Computed values

When HfAgZn6 [P4/mmm, no. 123] is calculated with PET-MAD-S 1.6 (machine-learned potential), the bulk modulus B is 96 GPa.
When ZnTiO3 [I4/mcm, no. 140] is calculated with TASK (remark: doubtful), the harmonic average of the effective mass of holes over crystal directions is 0.705 m_0.
We ran DFT (PBEsol) on CaZrNi2Sb2 [R3m, no. 160] and found that its heat of formation is -0.76 eV atom⁻¹.
We ran DFT (PBEsol) on CdAc2O4 [I4/mmm, no. 139] (at the lattice parameters of MgAc2O4) and found that its bulk modulus B is 222 GPa.
When PtPdSi [Amm2] (+3% uniaxial strain along [100]) is calculated with DFT (PBEsol), the volume per atom is 14.2 Å³/atom.
When LaAlSe3 [R-3c, no. 167] is calculated with HSE06 hybrid DFT, the calculated minimum direct band gap is 1.311 eV.
When Sc5SeP4 [R-3m, no. 166] is calculated with MACE-MPA-0 (machine-learned potential), the bulk modulus B is 88 GPa.
When SbSeBr [P3m1] is calculated with rev-vdW-DF2, the calculated VBM–CBM gap is 0.82 eV. Measurements on SbSeBr (SbSI type, Pnma) find a band gap of 1.84 eV.
When In2Cu2Hf2Se5S [Pm, no. 6] (uniaxial [100] strain of -1.5%) is calculated with r2SCAN meta-GGA, the strain energy is 0.510 meV/atom and the longitudinal stress in uniaxial tension (+) or compression (−) is -0.382 GPa.
When Br [Cmce, no. 64] is calculated with rVV10 (remark: doubtful), the harmonic average of the effective mass of holes over crystal directions is 2.081 m_0.
When Pb2NbO4 [I4/mmm, no. 139] is calculated with r2SCAN meta-GGA, the heat of formation is -1.88 eV atom⁻¹.
When Mo3WO12 [Cm, no. 8] is calculated with rev-vdW-DF2, the strong optical absorption onset E_onset at 10 μm⁻¹ is 2.861 eV, the reflectance at 589 nm is 23.64 %, the optical constant n at 589 nm is 2.893, the extinction coefficient at 589 nm is 0.004, the optical constant n at 193 nm is 1.685 and the extinction coefficient at 193 nm is 1.075.
When Ti3Co2Cu [P4/mmm, no. 123] is calculated with DFT (PBEsol), the heat of formation is -0.30 eV atom⁻¹.
When CaPd5AlGa [I4mm] is calculated with r2SCAN meta-GGA, the ρ_calc is 8.769 g/cm3, the mean NN distance is 2.653 angstrom, the unit-cell edge length a is 4.145 angstrom, the lattice parameter c is 14.75 angstrom and the mean distance d_avg of the 12 nearest atoms from the Ca site is 2.967 angstrom.
When PbZrO3 [P2_1/m, no. 11] (uniaxial [010] strain of +2.4%) is calculated with r2SCAN meta-GGA, the volume per atom is 14.2 Å³/atom. In the lab, unstrained PbZrO3 (Pbam) shows a volume of 14.25 Å³/atom (300 K, diffraction).
When Cu2ZnGeS4 [Aem2] is calculated with HSE06 hybrid DFT, the calculated VBM–CBM gap is 1.76 eV. Experiment gives Cu2ZnGeS4 (orthorhombic, Pmn21) a band gap of 2.1 eV.